Q: What does PBE+D3(BJ) give for TiSeTe in P3m1?
A: The volume is 23.0 Å³ per atom.

Q: What does GFN1-xTB (tight binding) give for ordered In0.4Ga0.2Al0.4P in R3m?
A: The volume is 23.5 Å³ per atom.

Task: estimate the GGA-PBEsol result for TiO2(B) (-1.5% uniaxial strain along [010]).
Answer: volume 11.8 Å³ per atom
Experimentally, unstrained TiO2 (P42/mnm) has a volume of 10.38 Å³/atom (diffraction).

Q: What does GGA-PBE give for Pt3Cu in Pmmm?
A: The volume is 14.8 Å³ per atom.